PW91 run on TiSiO4 (titanium orthosilicate) in Cmmm, P = 5 GPa finished: calculated E_gap = 1.1 eV
DFT (PBEsol) run on rhombohedral germanium telluride, +2% biaxial strain parallel to (0001) finished: calculated E_gap = 0.4 eV [lab value: unstrained GeTe (distorted rock salt, R3m): band gap 0.6 eV]
DFT (PBEsol) run on MoVN2 in P-3m1, +1% [0001] uniaxial strain finished: mean atomic volume = 9 Å³ per atom
DFT (PBE) run on Pt6FeSi in P4/mmm finished: density of states within about 0.4 eV of the Fermi energy = 0.726 states/eV per atom, highest spin moment of any atom = 3.353 μ_B
DFT-LDA run on cubic FeVSb (remark: without LO-TO splitting) finished: highest Γ-point phonon frequency = 295 cm-1
r2SCAN meta-GGA run on GaSc3O6 in R3 finished: calculated E_g^dir = 5.031 eV
DFT (PBE) run on Pb2ZrTiO6 (PZT 50/50) in P4/mmm (remark: doubtful) finished: m_e* = 0.76 m_0
DFT-LDA run on Ga4TeSe2S in R3m (remark: without LO-TO splitting) finished: highest Γ-point phonon frequency = 318 cm-1